Crystal; Symmetry; System; Theory; Remark; Result; experimental value
Cu2InGaO4; Imm2; S substituting for O (SO) (site 4 of 4), 1 in 16; hybrid DFT (HSE06); -; "computed maximum bandgap in the neighbourhood of the Fermi energy 1.888 eV; computed electronic gap between occupied and empty levels 1.888 eV"; -
Ge2As2Te5; P-3m1; -; PBEsol0; -; "computed maximum bandgap in the neighbourhood of the Fermi energy 1.161 eV; computed electronic gap between occupied and empty levels 1.161 eV"; -
Al2CS; P-4m2; P substituting for C (PC), 1 in 8; hybrid DFT (HSE06); -; "computed maximum bandgap in the neighbourhood of the Fermi energy 1.239 eV; computed electronic gap between occupied and empty levels 0.000 eV"; -
GaBP2; Pmc21; As substituting for P (AsP) (site 2 of 2), 1 in 16; DSH+SOC; -; "computed maximum bandgap in the neighbourhood of the Fermi energy 0.998 eV; computed electronic gap between occupied and empty levels 0.998 eV"; -
SrCaSi; F-43m; neutral Sr monovacancy (VSr), 24-atom cell; DFT (PBEsol); -; "computed maximum bandgap in the neighbourhood of the Fermi energy 0.442 eV; computed electronic gap between occupied and empty levels 0.000 eV"; -
InGa2Al2Sb5; Cm; -; DFT (LDA); -; "computed maximum bandgap in the neighbourhood of the Fermi energy 0.256 eV; computed electronic gap between occupied and empty levels 0.256 eV"; -
CuSiO3; P21/m; -; LDA+U; "not the ground state; doubtful"; computed maximum bandgap in the neighbourhood of the Fermi energy 1.314 eV; CuSiO3 (dehydrated dioptase, R-3): band gap 3.52 eV (powder, 300 K, UV-VIS reflectance)
CsAgBr2Cl; I4/mmm; I substituting for Cl (ICl), 1 in 6; DFT (PBEsol); -; "computed maximum bandgap in the neighbourhood of the Fermi energy 1.520 eV; computed electronic gap between occupied and empty levels 0.000 eV"; -
RaSrNiWO6; F-43m; S substituting for O (SO), 1 in 24; hybrid DFT (HSE06); not the ground state; "computed maximum bandgap in the neighbourhood of the Fermi energy 3.222 eV; computed electronic gap between occupied and empty levels 3.222 eV; net spin magnetisation per cell 8 μ_B; max. atomic spin moment m_s 1.779 μ_B"; -
NaAgC2N2; R-3m; Au substituting for Ag (AuAg), 1 in 4; PBE0-1/3; -; "computed maximum bandgap in the neighbourhood of the Fermi energy 4.967 eV; computed electronic gap between occupied and empty levels 4.967 eV"; -
Mg3CrN4; Pmn21; -; hybrid DFT (HSE06); -; "computed maximum bandgap in the neighbourhood of the Fermi energy 2.909 eV; computed electronic gap between occupied and empty levels 2.909 eV"; -
Pb4SnSe2Te3; Imm2; neutral Te monovacancy (VTe) (site 3 of 3), 30-atom cell; hybrid DFT (HSE06); -; "computed maximum bandgap in the neighbourhood of the Fermi energy 0.463 eV; computed electronic gap between occupied and empty levels 0.463 eV"; -
wolframite InNbO4; -; -; MS1; -; "computed maximum bandgap in the neighbourhood of the Fermi energy 3.717 eV; computed electronic gap between occupied and empty levels 3.717 eV"; -
Ca2PtO4; Pbam; F substituting for O (FO) (next to 2 Pt), 1 in 16; GAM; -; "computed maximum bandgap in the neighbourhood of the Fermi energy 0.416 eV; computed electronic gap between occupied and empty levels 0.416 eV"; -
LaZnF5; C2/c; neutral Zn self-interstitial (Zn_i), 28-atom cell; hybrid DFT (HSE06); -; "computed maximum bandgap in the neighbourhood of the Fermi energy 4.451 eV; computed electronic gap between occupied and empty levels 4.451 eV"; -
HgP2; P43212; Sb substituting for P (SbP) (next to 2 P), 1 in 32; hybrid DFT (HSE06); -; "computed maximum bandgap in the neighbourhood of the Fermi energy 1.601 eV; computed electronic gap between occupied and empty levels 1.601 eV"; -
monoclinic YNbO4; -; Sr substituting for Y (SrY), 1 in 8; WC; -; "computed maximum bandgap in the neighbourhood of the Fermi energy 3.680 eV; computed electronic gap between occupied and empty levels 0.000 eV"; undoped YNbO4 (monoclinic fergusonite, C2/c): band gap 4.55 eV (powder, UV-vis diffuse reflectance)
Rb2NiF4; I4/mmm; Fe substituting for Ni (FeNi), 1 in 4; hybrid DFT (HSE06); doubtful; computed maximum bandgap in the neighbourhood of the Fermi energy 3.525 eV; -
stannite Cu2ZnGeS4; I-42m; Se substituting for Cu (SeCu), 1 in 8; DFT (r2SCAN); -; "computed maximum bandgap in the neighbourhood of the Fermi energy 0.412 eV; computed electronic gap between occupied and empty levels 0.000 eV"; undoped Cu2ZnGeS4 (stannite, I-42m): band gap 2.25 eV (300 K, direct)
Sc2InGaN4; R3m; Hg substituting for In (HgIn), 1 in 4; BEEF-vdW; -; "computed maximum bandgap in the neighbourhood of the Fermi energy 0.782 eV; computed electronic gap between occupied and empty levels 0.000 eV"; -
wurtzite CdS; P63mc; Mo substituting for Cd (MoCd), 1 in 18; hybrid DFT (HSE06); doubtful; "computed maximum bandgap in the neighbourhood of the Fermi energy 1.247 eV; net spin magnetisation per cell 2 μ_B; max. atomic spin moment m_s 2.257 μ_B"; undoped CdS (P63mc): band gap 2.4 eV (295 K)
Ag2CdSnS4; I-42m; Pb substituting for Sn (PbSn), 1 in 4; hybrid DFT (HSE06); -; "computed maximum bandgap in the neighbourhood of the Fermi energy 1.030 eV; computed electronic gap between occupied and empty levels 1.030 eV"; -
Y2CS; P63/mmc; -; hybrid DFT (HSE06); -; "computed maximum bandgap in the neighbourhood of the Fermi energy 0.698 eV; computed electronic gap between occupied and empty levels 0.698 eV"; -
ordered Cd0.75Hg0.25Se; Pmn21; Ga substituting for Hg (GaHg), 1 in 4; hybrid DFT (HSE06); -; "computed maximum bandgap in the neighbourhood of the Fermi energy 1.058 eV; computed electronic gap between occupied and empty levels 0.000 eV"; -